* TaO2 in P21/c, (010) surface, 9.6 Å film: optB88-vdW EA 4.17 eV
* Ta3W3Al2 in R32: GGA-PBEsol volume 16.1 Å^3/atom
* Nb4MoNi in P4/mmm: vdW-DF-C09 D(E) averaged from about 0.4 eV below to about 0.4 eV above EF 1.023 states/eV per atom
* Ti2CoNi2Si10 in R-3m, neutral Vac_Si (next to 3 Ni, 6 Si and 1 Ti), 45-atom cell, from the pure elements: GGA-PBEsol defect formation energy 1.93 eV
* (11-20)-oriented Ti3VC2P2 surface in P3m1, 6.2 Å film: WC (remark: doubtful: it includes the strain energy of another functional's geometry) surface energy per unit area 2.69 J/m2
* orthorhombic Cu3AsS4, Cd_As, 1 in 4: HSE computed largest energy gap near the Fermi level 0.793 eV, computed E_gap (HOMO-LUMO) 0.000 eV [observed: undoped Cu3AsS4 (Pmn21): band gap 1.24 eV]
* Ti2TaMoPt4Al8 in Fmm2: HSE D(E) averaged from about 0.4 eV below to about 0.4 eV above EF 0.481 states/eV per atom
* KAgC2 in P4/mmm, (110) surface, 14.9 Å film: r2SCAN+rVV10 EA 2.80 eV
* Lu2VBiO8 in I-4: r²SCAN (remark: doubtful) electron effective mass m* 5.88 m0
* Ti4Zn2AlGa5 in Cm: HSE12s volume 15.4 Å^3/atom
* MgHg2ZnTe4 in R3m, Bi_Te (next to 3 Hg and 1 Zn), 1 in 16: GGA-PBEsol (remark: doubtful: the moment doesn't fit the electron count, so bands are partly filled on this k-mesh) M_tot per cell 0.630 μ_B, highest spin moment of any atom 0.099 μ_B
* (010)-oriented SbAlTe3 surface in P21/m, 4.0 Å film: LDA computed E_gap 1.56 eV
* SrCuGe in P63/mmc, (11-20) surface, 8.3 Å film: r2SCAN+SOC electron work function 3.50 eV
* Cs2PdI2Br4 in I4/mmm, Te_Br, 1 in 16: r²SCAN (remark: doubtful) substitutional energy 1.57 eV
* Fe2BiSb3F16 in Cm: GGA-PBEsol (remark: doubtful: the gap is so narrow that the bands may be crossed or inverted) computed E_gap 0.12 eV
* ordered Hf0.75Zr0.25S2 in R-3m, two-dimensional crystal, 2 layers: N12-SX computed E_gap 2.03 eV